Q: What does PET-OMat-S (machine-learned potential) give for TiCo5 in R32, No. 155?
A: The ΔHf is -0.11 eV atom⁻¹.

Task: estimate the DFT (PBEsol) result for InN (11-20) (film thickness 7.2 Å).
Answer: ionisation energy 5.42 eV

Task: estimate the rSCAN result for ScAlTaNbO8 in P2 (remark: doubtful: it includes the strain energy of another functional's geometry).
Answer: Sc2TaNbO8–Al2TaNbO8 mixing energy (P2 endmembers as reference) 22.69 meV per atom

Q: What does DFT (PBE) give for a V_Ca[0] center in cubic CaF2 (24-atom supercell)?
A: The total magnetic moment per cell is 2 Bohr magnetons and the maximum atom-resolved spin moment is 0.179 Bohr magnetons.

Q: What does DFT (LDA) give for a Nb_W center in tetragonal WO3 in P4/ncc, No. 130 (1 out of 8) (remark: doubtful: it includes the strain energy of another functional's geometry)?
A: The energy of substitution is 0.44 eV.

Task: estimate the PBE+D4 result for a neutral Ga vacancy in a sheet of GaTe (36-atom cell) (remark: doubtful).
Answer: WF 5.18 eV

Q: What does DFT (PBEsol) give for a V_Si[0] center in chalcopyrite MgSiN2 (32-atom supercell)?
A: The total magnetic moment per cell is 4 Bohr magnetons.

Task: estimate the DFT (PBE) result for CdPbSeTe (11-20) in P3m1, No. 156 (film thickness 11.6 Å).
Answer: E_surf 0.14 J/m²

Q: What does optB88-vdW give for ordered BaZr0.5Hf0.5O3 in Fm-3m, No. 225?
A: The volume is 14.9 Å³/atom.

Q: What does PBE+D3 give for SrAl4 in I4/mmm, No. 139?
A: The DOS within ~0.2 eV of EF is 0.253 states/eV per atom.

Task: estimate the PBE+D4 result for the (110) surface of zinc-blende GaBi in F-43m (17.9 Å film) (remark: doubtful).
Answer: DOS within ~0.2 eV of EF 0.059 states/eV per atom

Task: estimate the DFT (LDA) result for β-SbO2 in C2/c, No. 15.
Answer: calculated minimum vertical band gap 2.089 eV
Experiment gives SbO2 (Pna21) a band gap of 3.26 eV (powder, UV-vis absorption at room temperature).